Calculated properties

crystal  symmetry  case  functional  theoretical band gap [eV]  measured
CaAg2Si2  Fmmm, orthorhombic  -  HISS  0.00  -
Au5Ag(10-10) surface  P-62m, hexagonal  12.9 Å film  HSE06  0.00  -
Ga3AlPAs3  P3m1, trigonal  -  LDA  0.72  -
Cs2CaClI3  Immm  (010) surface, 15.1 Å film  r²SCAN  4.40  -
Li4CuNCl2(100) surface  Immm, orthorhombic  9.0 Å film  HSE06  0.61  -
Zr2TiGa2(100) surface  P4/mbm, tetragonal  3.5 Å film  r²SCAN  0.00  -
Na3Ba3As2Bi  P-62m  (10-10) surface, 14.2 Å film  HSE06  0.72  -
GaO  Imm2  (110) surface, 8.6 Å film  HSE06  0.00  -
Ti2Nb  -  (001)-oriented film, about 13 Å thick, with Hf for the outermost Ti  PBEsol+SOC  0.00  -
ZnInSn(110) surface  F-43m, cubic  18.6 Å film  HSE06  0.00  -
rocksalt InAs(110) surface  Fm-3m, cubic  8.0 Å film  GGA-PBEsol  0.00  bulk InAs (F-43m): band gap = 0.36 eV (300 K)
NaScS2  R-3m  -  r2SCAN+rVV10  2.01  -
PbMgAsO4Cl  C2/c, monoclinic  -  HSE03  4.10  -
CrS2  R3m, rhombohedral  two-dimensional (2D) nanosheet, 4 layers  HISS  0.99  -
Hf3Pd2NiGaAl2  Amm2, orthorhombic  -  HSE06  0.00  -
1T-TiSe2  -  -  HSE06+D3(BJ)  0.00  band gap = 0.07 eV (1T, normal state (1x1x1), 300 K, earlier equilibrium experiments)